First-principles data

RbNaAuBi [Ama2, orthorhombic] by HSE06 hybrid DFT => calculated minimum vertical band gap 1.132 eV, Voigt–Reuss–Hill shear modulus 3.84 GPa, Hill-averaged Young's modulus 10.70 GPa, ν (Hill average) 0.394, longitudinal acoustic velocity (polycrystalline average) 1.879 km/s, transverse sound velocity vt of the polycrystalline aggregate 0.786 km/s
Pd2AuZn3 [P4/mmm], +1.5% biaxial strain in the (001) plane by r2SCAN meta-GGA (remark: without LO-TO splitting) => highest Γ-point phonon frequency 192 cm-1
La4S2TeSeH4 [C2/m, monoclinic], +1.6% biaxial strain in the (001) plane by r2SCAN meta-GGA => strain energy 4.953 meV atom⁻¹, mean in-plane normal stress in the tension-positive convention 2.433 GPa
InGa3Te2Se2 [R3m, rhombohedral], -0.5% biaxial strain in the (0001) plane by HSE06+D3(BJ) => calculated bandgap 0.9 eV
In2BP3 [I-4m2] by PET-OMat-S (machine-learned potential) => heat of formation 0.0 eV/atom
Na3Ir3Se5S [Cm, monoclinic] by r2SCAN meta-GGA => heat of formation -0.7 eV/atom
MgB2SiO6 [R-3, rhombohedral] by HSE06 hybrid DFT => volume 8 Å³/atom
Ga4AlP3As2 [R3m, rhombohedral], -1.5% biaxial strain in the (10-10) plane by GFN1-xTB (tight binding) => strain energy 4.101 meV atom⁻¹, mean in-plane normal stress in the tension-positive convention -1.979 GPa
Pd2CuIn [I4/mmm, tetragonal] by HSE06 hybrid DFT => lowest q = 0 optical phonon frequency ν_opt (minus sign if imaginary) 118.8 cm-1
VAu [P4/nmm], at 4 GPa by DFT (PBEsol) => electronic DOS in a window of about ±0.2 eV centered on the Fermi energy 1.162 states/eV per atom, average Fermi velocity 2.373 10⁵ m/s, spin polarization P close to the Fermi level 9.99 %, maximum site-projected spin moment 0.321 μB
MgSnO2 [I4mm, tetragonal] by HSE06 hybrid DFT => calculated bandgap 2.9 eV
Cd3ZnSe4 [R3m, rhombohedral] by HSE06 hybrid DFT => volume 27 Å³/atom
HfTi2S2Se4 [P3m1, trigonal], on the lattice of HfSn2S2Se4 by r2SCAN+rVV10 (remark: without LO-TO splitting) => highest Γ-point phonon frequency 303 cm-1
CuScS2 [I-42d] by HSE06 hybrid DFT => volume 21 Å³/atom; vs expt.: CuScS2 (P3m1): volume = 18.40 Å³/atom (diffraction)
Zr3Ti3Ge2Si [P-62m, hexagonal] by PET-OMat-S (machine-learned potential) => Voigt–Reuss–Hill shear modulus 68.50 GPa, Hill-averaged Young's modulus 173.9 GPa, C11 209.6 GPa, C12 85.14 GPa, C13 91.56 GPa, C33 177.6 GPa
CdTiN2 [R-3m] by r2SCAN meta-GGA => density ρ 6.899 g/cc, mean nearest-neighbor separation 2.178 angstrom, unit-cell parameter a 3.114 angstrom, c-axis lattice parameter 16.19 angstrom, mean distance between the titanium site and the 6 closest atoms 2.099 angstrom
Ru3Co2Al5 [P2/m] by HSE06 hybrid DFT => volume 12 Å³/atom
Hf2ZnGa3 [R-3m, rhombohedral] by DFT (PBEsol) => lowest q = 0 optical phonon frequency ν_opt (minus sign if imaginary) 72.50 cm-1, e-ph resistivity at 300 K (I ∥ ab) 20.57 μΩ-cm, phonon-limited electrical resistivity ρc at 300 K 23.78 μΩ-cm, electron-phonon coupling constant λ 0.160, electron mean free path λ (300 K) 10.54 nm
SrAuSi3 [Fmm2, orthorhombic] by r2SCAN meta-GGA => electronic DOS in a window of about ±0.4 eV centered on the Fermi energy 0.234 states/eV per atom
MoPt4 [I4/m, tetragonal], +1% biaxial strain in the (001) plane, other dimensions held by PET-OMat-S (machine-learned potential) => lowest q = 0 optical phonon frequency ν_opt (minus sign if imaginary) 101.8 cm-1
Ga3AlAs2Sb2 [Pmm2], -0.8% biaxial strain in the (100) plane by DFT (PBEsol) => volume 25 Å³/atom
Au2HgPbTe4 [I-42m, tetragonal] by vdW-DF => volume 37 Å³/atom
GaScIn2N4 [Cm, monoclinic] by r2SCAN meta-GGA => density ρ 7.197 g/cc, mean nearest-neighbor separation 2.203 angstrom, unit-cell parameter a 10.55 angstrom, length of lattice vector b 3.205 angstrom, c-axis lattice parameter 5.543 angstrom, conventional-cell β 99.83 degrees
TaMo5 [Cmmm, orthorhombic] by HSE06 hybrid DFT => electronic DOS in a window of about ±0.2 eV centered on the Fermi energy 0.399 states/eV per atom
Li4CuNBrCl [Imm2, orthorhombic] by evGW@r2SCAN => calculated minimum vertical band gap 2.854 eV
Cu2AsTe [P-6m2] by HSE06 hybrid DFT (remark: without LO-TO splitting) => highest Γ-point phonon frequency 210 cm-1
Y2TeSe [P4mm, tetragonal] by r2SCAN meta-GGA => in-plane ρ0 × λ (⊥ c) 15.49 10⁻¹⁶ Ω m², ρλ along the c-axis 36.38 10⁻¹⁶ Ω m²
ScInN2 [P4/nmm, tetragonal], -1.5% biaxial strain in the (001) plane by TPSSh => calculated minimum vertical band gap 1.323 eV
TiPtRhZn [I-4m2, tetragonal] by MACE-MPA-0 (machine-learned potential) => Voigt–Reuss–Hill shear modulus 77.77 GPa, Hill-averaged Young's modulus 206.0 GPa, C11 263.2 GPa, C12 168.6 GPa, C13 155.8 GPa, C33 270.8 GPa
TaNb2Pt3 [P4/mmm] by MACE-MPA-0 (machine-learned potential) => Voigt–Reuss–Hill shear modulus 110.2 GPa, Hill-averaged Young's modulus 288.0 GPa, C11 415.4 GPa, C12 149.4 GPa, C13 167.4 GPa, C33 438.7 GPa
EuTi2Ir2 [I4/mmm, tetragonal] by HSE06 hybrid DFT (remark: without LO-TO splitting) => highest Γ-point phonon frequency 285 cm-1
RbNaZn2P2 [P-3m1, trigonal] by GAM => compression modulus 36 GPa